Mn13O16(PO4)2 [I-4c2] was studied in r2SCAN+U, where its K<sub>0</sub> equals 170 GPa. PtIn2Se5 [R-3m] was studied in r2SCAN+rVV10, where its volumetric mass density equals 7.26 g/cm³, its energy relative to competing phases equals 31 meV per atom, its atomisation energy per atom equals 3.67 eV per atom and its density of states at the Fermi level equals 0.19 per eV per atom. Within r2SCAN, triclinic AlMnBa<sub>2</sub>N<sub>3</sub> [P-1, triclinic] is found to have a formation enthalpy of -0.9 eV per atom. Within r2SCAN+D4, β′-As<sub>2</sub>Te<sub>3</sub> [P2<sub>1</sub>/m, monoclinic] is found to have a formation enthalpy of 0.0 eV per atom. Measurements on As2Te3 (C2/m) find a formation enthalpy of -38 kJ/mol. Within r2SCAN, orthorhombic PdYGe [Imm2, orthorhombic] is found to have a rigidity modulus of 52 GPa and a Young's modulus of elasticity of 133 GPa. Within r2SCAN, KLi6Ni2N3 [P-3m1] is found to have a site magnetic moment (max.) of 0.72 μB, a magnetisation μ<sub>0M</sub> of 0.00 T, a Fermi-level spin polarization magnitude of 0.00 % and an energy advantage of parallel spin alignment over the best alternative arrangement of -22.6 meV per magnetic atom. Within r2SCAN+U+rVV10, monoclinic VLaF<sub>7</sub> [P2<sub>1</sub>/c, monoclinic] is found to have a calculated band gap of 1.5 eV. orthorhombic Ga<sub>4</sub>O<sub>5</sub> [Pnma, orthorhombic] was studied in r2SCAN, where its cell volume per atom equals 14 Å³/atom. orthorhombic Zr<sub>2</sub>BaO<sub>5</sub> [Cmmm, orthorhombic] was studied in r2SCAN, where its formation enthalpy equals -3.6 eV per atom. A (211) slab of CsCl-type AlCo was studied in r2SCAN, where its surface energy per unit area equals 2.7 J/m2. Within r2SCAN, tetragonal Zn<sub>2</sub>SiO<sub>4</sub> [P4<sub>1</sub>22, tetragonal] is found to have a cell volume per atom of 10 Å³/atom. In the lab, Zn2SiO4 (R-3) shows a volume of 12.52 Å³/atom (diffraction). tetragonal Mn<sub>4</sub>HgTe<sub>4</sub> [I4/mmm, tetragonal] was studied in r2SCAN+rVV10, where its calculated band gap equals 1.1 eV. CuVO4 [Imma] (no spin) was studied in r2SCAN+U, where its volumetric mass density equals 4.54 g/cm³. Within r2SCAN+rVV10, orthorhombic Au<sub>2</sub>Sr<sub>2</sub>SbAs [Pmmn, orthorhombic] is found to have a calculated band gap of 0.0 eV. orthorhombic Ni<sub>2</sub>ZnGeO<sub>5</sub> [Imma, orthorhombic] was studied in r2SCAN+U, where its magnetic moment equals 0.1 μB per atom. Within r2SCAN, tetragonal MnZnO<sub>2</sub> [I-42d, tetragonal] is found to have a formation enthalpy of -1.8 eV per atom.